Q: What does MACE-MPA-0 (machine-learned potential) give for ZnTe (-4.5% [110] uniaxial strain)?
A: The atomic volume is 29.3 Å³ per atom.
Experimentally, unstrained ZnTe (F-43m) has a volume of 28.22 Å³/atom (diffraction).

Q: What does DFT (PBEsol) give for InGaAlAs3 in P3m1?
A: The atomic volume is 24.6 Å³ per atom.

Task: estimate the DFT (r2SCAN) result for ScCdSi in P-6m2.
Answer: atomic volume 18.8 Å³ per atom

Q: What does PET-OMat-S (machine-learned potential) give for GdPd in Cmcm (-1.5% [010] uniaxial strain)?
A: The atomic volume is 23.3 Å³ per atom.
In the lab, unstrained GdPd (Cmcm) shows a volume of 22.41 Å³/atom (diffraction).

Task: estimate the PET-OMat-S (machine-learned potential) result for AgSe3 in Im-3m.
Answer: atomic volume 21.5 Å³ per atom

Q: What does PET-OMAD-S (machine-learned potential) give for brannerite-type ZnV2O6 in C2/m?
A: The atomic volume is 10.9 Å³ per atom.
In the lab, ZnV2O6 (C2) shows a volume of 11.07 Å³/atom (diffraction).

Task: estimate the DFT (PBEsol) result for 2H-Ag.
Answer: atomic volume 16.7 Å³ per atom
Experiment gives it a volume of 17.81 Å³/atom (diffraction).

Task: estimate the DFT (PBEsol) result for AgCuS in P4/nmm (pressurized to 4 GPa).
Answer: atomic volume 14.8 Å³ per atom
Measurements on AgCuS (Pmc21) at ambient pressure find a volume of 17.63 Å³/atom (120 K, diffraction).

Q: What does DFT (PBEsol) give for CoPd3Ge2Si2 in P4mm?
A: The atomic volume is 13.9 Å³ per atom.

Q: What does PET-OMat-S (machine-learned potential) give for PtPdGe2 in P21/m?
A: The atomic volume is 16.8 Å³ per atom.

Q: What does DFT (PBEsol) give for ordered Mg0.5Zn0.5O in R-3m (-0.5% [11-20] uniaxial strain)?
A: The atomic volume is 9.5 Å³ per atom.

Task: estimate the GFN1-xTB (tight binding) result for RuCo2NiSi8 in Cm (pressurized to 4 GPa).
Answer: atomic volume 14.3 Å³ per atom

Q: What does SCAN give for RbF in P63/mmc?
A: The atomic volume is 27.3 Å³ per atom.
Experimentally, RbF (Fm-3m) has a volume of 22.43 Å³/atom (diffraction).

Q: What does DFT (PBE) give for diamond cubic Sn ((001) biaxial strain, ε = -1%)?
A: The atomic volume is 36.4 Å³ per atom.
Measurements on unstrained Sn (Fd-3m) find a volume of 34.19 Å³/atom (diffraction).

Task: estimate the MACE-MPA-0 (machine-learned potential) result for InGaNAs in P3m1 (+1.2% [11-20] uniaxial strain).
Answer: atomic volume 19.9 Å³ per atom

Q: What does DFT (r2SCAN) give for Na4FeO3 in Cc (-1% [001] uniaxial strain)?
A: The atomic volume is 14.5 Å³ per atom.
When unstrained Na4FeO3 (Cc) is measured, the volume is 14.99 Å³/atom (diffraction).

Q: What does DFT (PBE) give for PbGe2C3 in P3m1?
A: The atomic volume is 14.6 Å³ per atom.

Q: What does PET-MAD-S 1.6+D3(BJ) (machine-learned potential) give for ordered InSe0.5S0.5 in P-6m2 ((0001) biaxial strain, ε = +2%)?
A: The atomic volume is 28.6 Å³ per atom.

Q: What does PET-OMAD-S (machine-learned potential) give for ordered Ge0.125Si0.875C in R3m?
A: The atomic volume is 10.5 Å³ per atom.

Q: What does MACE-MPA-0 (machine-learned potential) give for CuCd4As3 in P-6m2?
A: The atomic volume is 23.8 Å³ per atom.

Q: What does DFT (PBE) give for ordered K0.5Rb0.5AlGeO4 in P3 ((0001) biaxial strain, ε = +2%)?
A: The atomic volume is 17.0 Å³ per atom.

Task: estimate the SevenNet-0 (machine-learned potential) result for Hf3SiO8 in P2/m (pressurized to 12 GPa).
Answer: atomic volume 10.9 Å³ per atom

Q: What does DFT (r2SCAN) give for ordered Si0.5Ge0.4Sn0.1 in R3m?
A: The atomic volume is 22.4 Å³ per atom.

Task: estimate the DFT (r2SCAN) result for quartz (SiO2) in P3221 (pressurized to 6 GPa).
Answer: atomic volume 11.2 Å³ per atom
In the lab, SiO2 (P3221) at ambient pressure shows a volume of 12.57 Å³/atom (diffraction).